compound; space group; system; functional; computed widest band gap in the vicinity of the Fermi level [eV]; computed HOMO-LUMO gap [eV]; measured
2H-tungsten(IV) sulfide; -; vanadium on the tungsten site, +2.4% biaxial strain in the (0001) plane, 1/8 doping; LDA; 0.246; 0.000; undoped WS2 (2H, P63/mmc): band gap 1.35 eV
Zn2Mg2S3Se; P3m1; Sb_S (next to 1 Mg and 3 Zn), ε_biaxial = +1.6%, strain plane (0001) in the ordered-cell basis, Sb doping level 8.33%; HSE03; 2.012; 0.000; -
tetragonal silicon(IV) sulfide; I-42d; neutral Si_S, 24-atom supercell; r2SCAN; 1.509; 0.784; -
ordered GaSe0.5S0.5; P3m1; -; PBEsol+D3(BJ)+U; 0.912; 0.912; -
SiO2; Ima2; -; HSE06@PBE; 7.445; 7.445; SiO2 (P3221): optical gap 9.65 eV (low-loss EELS onset)
InGaO3; R32; neutral Ga_In, 40-atom supercell; HSE06@PBE; 3.141; 3.141; undoped InGaO3 (β-Ga2O3 type, C2/m): band gap 3.3 eV (approximate)
Al2Cs2As2O7; C2; Cl_O (site 2 of 3), substituted fraction x = 1/14; r2SCAN; 3.701; 0.000; -
CuBa2O2Cl; R-3m; neutral O_i, 24-atom supercell; PBE; 1.704; 0.539; -